DFT results

Al2In2PSb3 (Pm, no. 6), neutral In vacancy (V_In) (next to 1 P and 3 Sb), 32-atom supercell, elemental reference states; DFT (PBEsol); defect formation energy: 1.4 eV
At2Br (C2, no. 5), atomically thin sheet, 1L; rVV10; formation energy per atom: -0.2 eV per atom
C5Si3Ti2 (I-4m2, no. 119), Hf on the Ti site (Hf_Ti), 1 out of 10; MACE-MPA-0 (machine-learned potential); ΔE_sub: 0.0 eV
Cd2S3Se2Zn3(100) surface (Imm2, no. 44), t_film = 7.9 Å; HSEsol+SOC; calculated min. direct gap: 2.671 eV
Co2AgCu intermetallic (R-3m, no. 166); HSE06 hybrid DFT; calculated band gap Eg: 0.0 eV
NaLiTe (Pnma); GAM; mean atomic volume: 27 Å3/atom; vs expt.: volume = 25.07 Å³/atom (diffraction)
Mg3Ir2ZnSi2 (P3m1), Cu substituting for Mg (next to 4 Ir, 4 Mg and 3 Si), 1 in 12; PET-OMat-S (machine-learned potential); ΔE_sub: 0.4 eV
YPt4GaAl2 (R-3m), neutral Al-on-Ga antisite, 32-atom cell; HSE12; DOS near EF (about ±0.4 eV): 0.193 states/eV per atom
dhcp FeH (P63/mmc); HSE06 hybrid DFT; DOS near EF (about ±0.4 eV): 0.188 states/eV per atom; degree of spin polarisation around EF: -58.75 %; largest local spin magnetic moment μ_spin: 2.947 μB
Co2ZrSi2 (I4/mmm); DFT-LDA; DOS near EF (about ±0.4 eV): 0.601 states/eV per atom
As2GeSiTe4Zr4 (I-42m, no. 121); SevenNet-l3i5 (machine-learned potential) (remark: doubtful: it includes the strain energy of another functional's geometry); formation energy per atom: -0.9 eV per atom
TiFe7 intermetallic (Im-3m, no. 229), neutral Fe vacancy (V_Fe) (next to 6 Fe and 2 Ti), cell size N_atoms = 32; r2SCAN meta-GGA (remark: doubtful); mean radial shift ⟨Δr⟩ of the defect's first neighbours (negative if inward): -0.111 Å; largest host-atom relaxation distance: 0.209 Å
CoSb2O6 (P-31m), neutral Co-on-Sb antisite, 27-atom cell, from the pure elements; r2SCAN meta-GGA (remark: not the ground state); defect formation energy: 3.0 eV
CaMg5La2 intermetallic (I4/mmm, no. 139), (100)-oriented surface, t_film = 9.9 Å; DFT (PBEsol) (remark: doubtful: the cells may differ in a second way, such as a distortion that only some of them made, so their differences needn't come from the stated change); DOS near EF (about ±0.2 eV): 0.974 states/eV per atom
Al4As5In8P6Sb (Cm, no. 8); r2SCAN meta-GGA; mean atomic volume: 26 Å3/atom
Co2Cu2Al intermetallic (R-3m, no. 166), Pb on the Al site (Pb_Al), 1 out of 7; DFT (PBEsol) (remark: doubtful: the cells may be in different spin or electronic states, so their differences needn't come from the stated change); DOS near EF (about ±0.4 eV): 0.901 states/eV per atom; net spin magnetization integrated over the cell: 13.91 μB
Ti4Co5Ag intermetallic (P4/mmm, no. 123), (110)-oriented surface, t_film = 6.3 Å; HSE06 hybrid DFT; DOS near EF (about ±0.2 eV): 0.505 states/eV per atom
TiCoAl intermetallic (Cmcm, no. 63), (110)-oriented surface, t_film = 10.9 Å; HSE12 (remark: doubtful: it includes the strain energy of another functional's geometry); E_surf: 2.7 J/m^2
SrMg4Ge3 (P4/mmm), Ba substituting for Sr, 1 in 4; MACE-MPA-0 (machine-learned potential); ΔE_sub: -0.1 eV
Li2BrI (I-42d); HSE06 hybrid DFT; mean atomic volume: 29 Å3/atom
Sr4IrAu intermetallic (P4/mmm, no. 123), (101)-oriented surface, t_film = 4.2 Å; DFT (PBEsol) (remark: doubtful); work function Φ: 2.3 eV
gold tin antimonide (AuSnSb) (P213, no. 198), (001)-oriented surface, t_film = 10.0 Å; r2SCAN meta-GGA; DOS near EF (about ±0.2 eV): 0.307 states/eV per atom
Nb3W3Mo intermetallic (Cm, no. 8); r2SCAN+SOC; DOS near EF (about ±0.4 eV): 0.594 states/eV per atom
lanthanum rhodium platinum phosphide (La2RhPtP2) (P-6m2, no. 187), (11-20)-oriented surface, t_film = 4.1 Å; DFT (PBEsol); DOS near EF (about ±0.2 eV): 0.966 states/eV per atom
TaRhNiZn intermetallic (I-4m2, no. 119); PET-OMat-S (machine-learned potential); mean atomic volume: 14 Å3/atom
D022 Pd3Ta, Sn on the Pd site (Sn_Pd) (site 2 of 2), 1 out of 27; r2SCAN meta-GGA; ΔE_sub: 1.3 eV
NbW6 intermetallic (C2/m, no. 12); v2-sregTM; DOS near EF (about ±0.4 eV): 0.400 states/eV per atom
Ga2Se2Te (I41md); HSE06 hybrid DFT; calculated widest band gap in the vicinity of the Fermi level: 2.659 eV; calculated highest occupied to lowest unoccupied eigenvalue gap: 2.659 eV
S2Se6TaW3 (Pmm2, no. 25); r2SCAN+rVV10; a-axis length: 3.309 Å; unit-cell edge length b: 12.85 Å; length of lattice vector c: 5.734 Å
Cs3Rb3Bi2 intermetallic (P3m1, no. 156), (11-20)-oriented surface, t_film = 16.1 Å; N12 (remark: doubtful: it includes the strain energy of another functional's geometry); E_surf: 0.1 J/m^2
ZrTi2Ni9 intermetallic (R-3m, no. 166), (0001)-oriented surface, t_film = 6.2 Å; DFT (PBEsol); E_surf: 2.6 J/m^2
BaPdZn2 (Cmcm), (001) surface, 7.6 Å film; DFT-LDA; work function Φ: 3.7 eV